Computed values

At the r2SCAN+D3(BJ) level, InGaSe2 in P-6m2 (+1.6% biaxial strain in the (0001) plane) shows a strain normal to the (0001) plane of -1.023 %.
At the MACE-MPA-0 (machine-learned potential) level, Ga5AsSb4 in Imm2 (+1.5% uniaxial strain along [100]) shows a volume of 28.8 Å³ per atom.
At the MEAM (force field) level, Mn2Fe5 in R-3m (+4.5% uniaxial strain along [0001], other dimensions held) shows an energy relative to the unstrained cell of 17.35 meV/atom and a uniaxial stress, positive in tension of 9.736 GPa.
When unstrained Li2MnF6 (P-3m1) is measured, the volume is 10.44 Å³/atom (diffraction). According to MACE-MPA-0 (machine-learned potential), Li$_{2}$MnF$_{6}$ (lithium manganese fluoride) in P-31c, no. 163 (+4.5% uniaxial strain along [0001]) has a volume of 11.5 Å³ per atom.
According to DFT (PBE), a freestanding sheet of WMoO$_{6}$ (tungsten molybdenum oxide) (-1% uniaxial strain in its plane, at right angles to a shortest lattice vector) has a lattice constant a of 3.733 Å, a lattice constant b of 3.812 Å, a mean distance to the nearest neighbour of 1.788 Å, a height between the outermost atoms of 6.461 Å, a shortest distance from O to its first shell of neighbours of 1.678 Å and a longest distance from O to its first shell of neighbours of 1.993 Å.
At the DFT (PBEsol) level, S3 Se1 Zn4 in Cmmm, no. 65 shows a density of 5.502 g/cm³, a mean distance to the nearest neighbour of 2.524 Å, a lattice constant a of 7.211 Å, a lattice constant b of 10.19 Å, a lattice constant c of 3.588 Å and a mean distance from the Zn site to its 6 nearest neighbours of 2.545 Å.
According to MACE-MPA-0 (machine-learned potential), LuVIn in Fmm2 has a shear modulus (Hill average) of 27.21 GPa, a Young's modulus (Hill average) of 70.93 GPa, a highest zone-centre vibration of the computed cell of 162.7 cm⁻¹, a Poisson's ratio (Hill average) of 0.303, a longitudinal speed of sound in a polycrystal of 3.318 km/s and a transverse speed of sound in a polycrystal of 1.762 km/s.
According to DFT (PBEsol), Fe$_{2}$Co$_{3}$Ni$_{3}$ intermetallic in P4mm, no. 99 has a volume of 10.6 Å³ per atom.
According to DFT (PBEsol), Hf$_{2}$Ti$_{2}$TaN$_{5}$ (hafnium titanium tantalum nitride) in Imm2, no. 44 has a formation energy of -1.72 eV per atom.
At the DFT-LDA level, Rb2AuInBr6 in Fm-3m shows a calculated band gap of 0.00 eV.
At the DFT-LDA level, Al2 Ge4 O11 in P-1, no. 2 (remark: doubtful: it includes the strain energy of another functional's geometry) shows a formation energy of -2.28 eV per atom.
At the PET-OMat-S (machine-learned potential) level, C1 Hf1 Nb1 Si1 in R3m, no. 160 shows a lowest optical phonon at the zone centre (negative if imaginary) of 131.4 cm⁻¹.
At the DFT (PBEsol) level, In3Al3As2Sb4 in P3m1 shows a calculated band gap of 0.00 eV.
At the rev-vdW-DF2 level, Se1 Sn2 Te1 in Pmc2$_{1}$, no. 26 (on the lattice of Ge2TeSe) shows a density of states within about 0.4 eV of the Fermi level of 0.135 states/eV per atom.
At the MACE-MPA-0 (machine-learned potential) level, Cu$_{2}$CoMnO$_{4}$ (copper cobalt manganese oxide) in I-4m2, no. 119 (+0.5% biaxial strain in the (001) plane) (remark: doubtful: it relaxed to a cell whose proportions differ from the given one's by over 8%) shows a volume of 10.6 Å³ per atom.
At the MACE-MPA-0 (machine-learned potential) level, a sheet of Zr2Se3S (+3% biaxial strain in its plane) shows an energy relative to the unstrained cell of 16.67 meV/atom and a mean in-plane stress, positive in tension of 2.023 N/m.